With PET-OMat-S (machine-learned potential), we obtain for Ni6HfSb [P4/mmm, tetragonal] a minimum optical phonon frequency ω_min at the Γ point (imaginary modes negative) of 105.7 1/cm.
Calculations on Cu2LaMgGe2 [P-3m1, trigonal] with vdW-DF-cx yield a density of states N(E) averaged over approximately EF ± 0.2 eV of 0.382 states/eV per atom.
With MS2, we obtain for rock-salt CaTe [Fm-3m] a volume of 32 Å^3/atom. Experiment gives it a volume of 31.93 Å³/atom (diffraction).
With PBEsol, we obtain for Al4In2P5As [P3m1, trigonal] a direction-averaged hole mass mh (harmonic mean) of 0.311 mₑ, an arithmetic mean of the Voigt and Reuss shear moduli of 39.03 GPa, a Young's modulus (Voigt–Reuss–Hill average) of 100.1 GPa, an elastic tensor component C11 of 136.1 GPa and an elastic tensor component C12 of 50.64 GPa.
Calculations on AuNb2Ta2 [C2/m, monoclinic] with r2SCAN yield a ΔEf of 0.0 eV atom⁻¹.
With MS-B86bl, we obtain for RuLa2Ba [R3m, rhombohedral] (remark: doubtful) a mean Fermi velocity ⟨vF⟩ of 2.675 10⁵ m/s.
With r2SCAN, we obtain for TaSrP2O8 [C2/m, monoclinic] ((001) plane strained biaxially by +2%) a density of states N(E) averaged over approximately EF ± 0.4 eV of 0.313 states/eV per atom, an E_strain of 2.936 meV/atom and a mean in-plane stress (negative in compression) of 1.724 GPa.
Calculations on scheelite-type MoSrO4 ((100) plane strained biaxially by +1.5%) with r2SCAN yield an E_strain of 2.170 meV/atom and a mean in-plane stress (negative in compression) of 1.565 GPa.
With HSE06, we obtain for AgPd [P3m1] a computed bandgap energy of 0.0 eV.
With LDA, we obtain for Pb2Sn2S3Se [Cm] a computed bandgap energy of 0.0 eV.
With r2SCANh, we obtain for 3R-WS2 ((0001) plane strained biaxially by -1.2%) a computed bandgap energy of 1.7 eV. When unstrained WS2 (3R, R3m) is measured, the optical gap is 2.07 eV.
With GAM, we obtain for NaICl2 [P63/mmc, hexagonal] a static dielectric constant of 10.
Calculations on Ba2TlIO6 [R-3] with MACE-MPA-0 (machine-learned potential) yield an arithmetic mean of the Voigt and Reuss shear moduli of 10.30 GPa, a Young's modulus (Voigt–Reuss–Hill average) of 29.47 GPa, a Poisson's ratio (Voigt–Reuss–Hill average) of 0.431, a longitudinal sound velocity vl (polycrystalline) of 3.622 km/s, a polycrystalline transverse sound velocity of 1.265 km/s and a Debye temperature ΘD from the average sound velocity of 163.0 K.
Calculations on Ta2Nb [Fd-3m, cubic] with PBEsol yield a volume of 18 Å^3/atom.
With PBEsol, we obtain for Hg3BeMg2Te6 [P3m1, trigonal] (remark: doubtful: the gap is so narrow that the bands may be crossed or inverted) a computed bandgap energy of 0.0 eV.
With PBEsol, we obtain for CdMg5S6 [C2/m, monoclinic] (remark: without LO-TO splitting) a highest optical phonon frequency at Γ of 333 1/cm.